DFT results

Within DFT-r2SCAN, CaLaPt2Ni6B2 (space group P6/mmm) ((0001)-plane biaxial strain: +2%) is found to have a spectral reflectance at 589 nm of 54.53 %, a real part of the complex refractive index at 589 nm of 3.417, an imaginary refractive index (589 nm) of 3.248, a real part of the complex refractive index at 193 nm of 1.386 and an imaginary refractive index (193 nm) of 1.786. SrMnNiGa2 (space group C2) was studied in DFT-PBEsol, where its D_calc equals 6.142 g/cm³, its mean nearest-neighbour distance equals 2.551 Å, its unit-cell parameter a equals 5.667 Å, its lattice parameter b equals 17.29 Å, its cell length c equals 6.301 Å and its cell angle beta (conventional cell) equals 116.5 °. CaCdCu4O6 (space group Pmm2) ((001)-plane biaxial strain: +0.5%) was studied in DFT-r2SCAN, where its electronic density of states near the Fermi level (within about 0.4 eV) equals 0.288 states/eV per atom, its E_strained − E_unstrained equals 0.283 meV atom⁻¹ and its ⟨σ∥⟩ (tension positive) equals 0.887 GPa. ZnY2Pd3 (space group P4/mmm) (with the lattice vectors of MgY2Pd3) was studied in OFR2 (remark: doubtful: the k-mesh, or the interpolation on it, may be too coarse), where its electronic density of states near the Fermi level (within about 0.2 eV) equals 0.531 states/eV per atom. Within DFT-r2SCAN, ordered Ga0.8Al0.2P (space group I-4m2) (P = 4.5 GPa) is found to have a volume strain εV of -4.494 %. Fe5Ge7 (space group I4mm) was studied in DFT (LDA), where its electronic density of states near the Fermi level (within about 0.4 eV) equals 0.774 states/eV per atom, its DOS spin polarization near EF equals -38.45 % and its maximum local spin moment equals 1.398 Bohr magnetons. Lu2C3N6 (space group C2/m) was studied in PET-MAD-S 1.6 (machine-learned potential), where its average volume per atom equals 12.1 Å³/atom. Experiment gives Lu2C3N6 (R32) a volume of 15.16 Å³/atom (293 K, diffraction). BaInVF6 (space group P3m1) (parallel spin configuration) was studied in DFT-PBEsol, where its average volume per atom equals 14.7 Å³/atom. Within DFT-PBEsol, MgAg2MnO4 (space group P2/m) ((001)-plane biaxial strain: -0.75%) is found to have an average volume per atom of 11.5 Å³/atom. Within PET-OMat-S (machine-learned potential), HfSiC2 (space group P3m1) is found to have a bulk modulus of 158 GPa. ordered Cu2Te0.5Se2.5 (space group I4/m) was studied in r2SCAN+D3(BJ) (remark: doubtful: it includes the strain energy of another functional's geometry), where its formation energy equals -0.04 eV atom⁻¹. DyTi2InGa3 (space group Fmm2) was studied in PBEsol+DMFT, where its maximum PM-phase persistent d-shell moment equals 0.315 Bohr magnetons, its maximum instantaneous local moment of a d shell equals 1.670 Bohr magnetons and its QP mass enhancement equals 1.216. HfTaGe (space group P4/nmm) was studied in DFT-r2SCAN, where its unit-cell parameter a equals 3.828 Å, its cell length c equals 7.446 Å, its D_calc equals 13.15 g/cm³, its mean nearest-neighbour distance equals 2.742 Å, its d_min(Ge–first shell) equals 2.753 Å and its longest Ge–X distance (X = first-shell neighbor) equals 2.802 Å. Within EAM (force field), Co5Ni3Pd2 (space group Amm2) is found to have a wavenumber of the lowest-lying optical phonon at the Brillouin zone centre (negative if imaginary) of 57.62 cm-1. ordered In0.4Ga0.6As0.4Sb0.6 (space group R3m) ((0001)-plane biaxial strain: -0.8%) was studied in PET-OMAD-S+D3(BJ) (machine-learned potential), where its E_strained − E_unstrained equals 1.166 meV atom⁻¹ and its ⟨σ∥⟩ (tension positive) equals -0.858 GPa. Within PET-OMat-S (machine-learned potential), Y5S6 (space group C2/m) is found to have a GH of 43.84 GPa, a Hill-averaged Young's modulus of 108.7 GPa, an isotropic Poisson ratio (VRH) of 0.240, a longitudinal sound speed in the polycrystalline material of 5.518 km s⁻¹, an isotropic aggregate VS of 3.229 km s⁻¹ and an elastic Debye temperature θD of 375.6 K.